r2SCAN+rVV10 gives Ta2VSnSe8 (P3m1) (-1% uniaxial strain along [11-20]) an avg. transverse strain εT of 0.316 %.
SCAN gives ordered In0.2Ga0.2Al0.6P (R3m) (ε_biax = +2.4% in the (0001) plane) a mh* (harmonic average over directions) of 0.336 m0, an energy difference ΔE with respect to the unstrained lattice of 14.46 meV/atom and a direction-averaged in-plane stress σip (positive for tension) of 4.273 GPa.
ADP (force field) predicts that Nb (Im-3m) (under uniaxial strain of -3% in the [001] direction) has an energy difference ΔE with respect to the unstrained lattice of 7.746 meV/atom and a longitudinal stress in uniaxial tension (+) or compression (−) of -4.379 GPa.
LDA predicts that NbV4Rh5 (P4/mmm) (remark: doubtful: it includes the strain energy of another functional's geometry) has a formation energy of -0.37 eV atom⁻¹.
HSE06 gives SrNiCuAu (Pm) (ε_biax = +0.5% in the (100) plane) a theoretical band-gap energy of 0.00 eV.
r2SCAN predicts that Ba2YFe3O8 (P4/mmm) has a lattice parameter a of 3.911 Å, a lattice parameter c of 11.92 Å, a calculated density of 6.001 g/cm^3, an average nearest-neighbor distance ⟨dNN⟩ of 2.092 Å, a shortest O–neighbor distance in the first coordination shell of 1.847 Å and a maximum first-shell bond length around oxygen of 2.210 Å. As measured, it has a = 3.917, c = 11.825 Å (295 K, neutron powder diffraction).
MACE-MPA-0 (machine-learned potential) predicts that Cu2MgGeS2Se2 (C2) has a VRH shear modulus G of 21.65 GPa, an E_VRH of 58.15 GPa, a polycrystalline Poisson's ratio ν (Hill average) of 0.343, a polycrystalline P-wave velocity of 4.585 km/s, a speed of sound (shear waves, polycrystal) of 2.243 km/s and a ΘD (elastic) of 269.7 K.
GW (G0W0 from HSE06) predicts that Sr2Ta2O7 (C2/m) (at the lattice parameters of Sr2Bi2O7) has a theoretical band-gap energy of 6.28 eV. Measurements on unstrained Sr2Ta2O7 (Cmcm) find a band gap of 4.6 eV.
PBE predicts that Y2Mn5Rh3 (Cmc21) has a V/N of 17.0 Å3/atom.
MACE-MPA-0 (machine-learned potential) gives PtRh3Al4 (Im-3m) (remark: doubtful: the cell is unstable against strain in DFT) a bulk elastic modulus of 195 GPa.
r2SCAN predicts that hexagonal Cr2N (under 12 GPa pressure) has a ΔV/V0 of -3.456 %.
mBEEF gives MgBeSi2As4 (I-4) a formation energy of -0.32 eV atom⁻¹.
r2SCAN predicts that Sr2SiTeSe3 (P21/m) has a V/N of 29.6 Å3/atom.
HSE06 predicts that Hf2TiO5 (Cmc21) (at 2 GPa) has a V/N of 13.6 Å3/atom.
PET-OMat-S (machine-learned potential) gives TaVCo4Mo2 (P-4m2) a lowest ω_opt(Γ) (< 0 if imaginary) of 55.25 cm-1.
HSE06 gives Cu6BiSbSe8 (Amm2) (+3.6% biaxial strain in the (001) plane) (remark: doubtful: the average over energy may be far from the value at the Fermi level itself, and can even change the other way) a DOS within ~0.4 eV of EF of 0.405 states/eV per atom.
PBEsol predicts that CdTiN2 (P3m1) (remark: without LO-TO splitting) has a top zone-centre optical mode of 654 cm-1.
r2SCAN gives Mn2Au5 (C2/m) (spins ferromagnetic) a DOS within ~0.4 eV of EF of 0.302 states/eV per atom, a degree of spin polarisation around EF of -9.49 % and a largest local magnetic moment (spin contribution) of 4.214 μ_B.
PBEsol+D3 predicts that AgGaClBr3 (P1) has a conduction-band effective mass of 0.40 m0.
SevenNet-0 (machine-learned potential) predicts that Rb4AuH3 (Fmmm) has a V/N of 33.9 Å3/atom.
rev-vdW-DF2 gives P2OS2 (C2/m) a formation energy of -0.51 eV atom⁻¹.
HSE06 predicts that gamma-MoC (P-6m2) (strained +5.4% in shear between [0001] and [11-20]) has a theoretical band-gap energy of 0.00 eV. In experiments on unstrained MoC (phase not stated), the band gap is 0 eV (a metal, no gap).
GLLB-SC gives ordered Hf0.5Zr0.5Mo2O8 (C2) a conduction-band effective mass of 1.96 m0.
PBEsol predicts that AgIn2AsSe2 (I-4m2) has a lowest ω_opt(Γ) (< 0 if imaginary) of 30.63 cm-1.
r2SCAN gives SrCd2As2 (P-3m1) (under uniaxial strain of +1.6% in the [0001] direction) a lowest ω_opt(Γ) (< 0 if imaginary) of 60.39 cm-1.
LDA gives Co5NiGe4 (Pm) (remark: doubtful: it includes the strain energy of another functional's geometry) a formation energy of -0.23 eV atom⁻¹.
PBEsol predicts that MoMn2Ga (Fm-3m) has a total magnetic moment per atom of 0.24 μ_B/atom.
r2SCAN gives Mn3Pd4In (I4/mmm) (remark: not the ground state) a formation energy of -0.53 eV atom⁻¹.
HSE03 gives Mn2SnAl (P4/mmm) a DOS within ~0.2 eV of EF of 0.475 states/eV per atom, a degree of spin polarisation around EF of -48.84 % and a largest local magnetic moment (spin contribution) of 3.563 μ_B.
HSE06 gives CdPb3SSe3 (Amm2) (Pm-type ordering) a strong-absorption onset (α = 10 μm⁻¹) of 2.016 eV, a R(589 nm) of 43.09 %, a refractive index n (λ = 589 nm) of 4.740, an optical extinction coefficient at a wavelength of 589 nm of 0.606, a refractive index n (λ = 193 nm) of 0.982 and an optical extinction coefficient at a wavelength of 193 nm of 1.594.
GAM predicts that Ta3Nb2Rh (P4/mmm) (ε_biax = +1.5% in the (001) plane) has a theoretical band-gap energy of 0.00 eV.
LDA gives SnSe (F-43m) a V/N of 35.5 Å3/atom. In the lab, SnSe (Fm-3m) shows a volume of 27.27 Å³/atom (diffraction).